DFT results

- CaLiSeF [P4/nmm, tetragonal]: PET-MAD-S 1.6 (machine-learned potential) volume 17.1 Å^3/atom
- Fe5Ni6Al [Immm, orthorhombic]: EAM (force field) volume 11.7 Å^3/atom
- ScCr5N6 [C2/m, monoclinic], pressure: 4 GPa: GGA-PBEsol volume 8.7 Å^3/atom
- ZrSi5N8 [F-43m, cubic]: SevenNet-0+D3(BJ) (machine-learned potential) volume 9.3 Å^3/atom
- Ru2Cu7Al3 [I-4m2, tetragonal], (001)-plane biaxial strain: +1%: r²SCAN volume 12.5 Å^3/atom
- AuAgPd2In2 [P3m1], +2% biaxial strain in the (0001) plane: GGA-PBEsol volume 17.5 Å^3/atom
- TlBi2 [P6/mmm]: PBEsol+SOC volume 31.0 Å^3/atom
- RuNi2Pt2Pd [I4mm]: GGA-PBEsol volume 13.2 Å^3/atom
- MoRh8 [I4/mmm, tetragonal]: GGA-PBEsol volume 13.8 Å^3/atom
- Y4FeZn3 [P4/mmm]: HSE (remark: doubtful: the cell isn't fully relaxed) volume 23.1 Å^3/atom
- Co4CuAl5 [R-3m], +3% biaxial strain in the (0001) plane: r²SCAN volume 12.1 Å^3/atom
- body-centered cubic elemental magnesium: PBEsol+D3(BJ) volume 21.2 Å^3/atom [experiment: Mg (P63/mmc): volume = 23.79 Å³/atom (diffraction)]
- Ba2SbBr [R-3m, rhombohedral]: rSCAN volume 42.7 Å^3/atom
- VRe [Pm-3m, cubic]: SOGGA volume 13.5 Å^3/atom
- MnFeCo3Ni3 [Cmmm, orthorhombic]: GGA-PBEsol volume 10.6 Å^3/atom
- Hf5TiRh8In2 [P2/m, monoclinic]: PET-OMAD-S (machine-learned potential) volume 16.5 Å^3/atom